Simulation summary

Compound  Space group  System  observed  Functional  Remark  Average volume per atom [Å3/atom]
FeCoPt2  Cmmm  -  -  PET-OMat-S (machine-learned potential)  -  13.8
Fe1 Ni4 Pd2 Pt1  P4mm  -  -  PET-OMat-S (machine-learned potential)  -  12.8
In1 N2 Sc1  R3̄m  (0001) plane strained biaxially by -0.5%  -  GGA-PBE  -  12.2
ZrCoBi  F-43m  -  -  r²SCAN  -  19.7
Cu3 Ga1 N1  Pm3̄m  pressure: 5 GPa  -  GGA-PBE  -  12.2
Lu1 O3 Y1  P3̄m1  (0001) plane strained biaxially by -0.5%  -  PET-MAD-S 1.6 (machine-learned potential)  -  13.0
Co1 Mn1 Ni2  Pmmm  (010) plane strained biaxially by +0.5%  -  MEAM (force field)  -  11.4
Fe1 Nb1 O4  I4̄m2  -  Fe1 Nb1 O4 (P2/c): volume 10.82 Å³/atom (diffraction)  GGA-PBE  not the ground state  12.7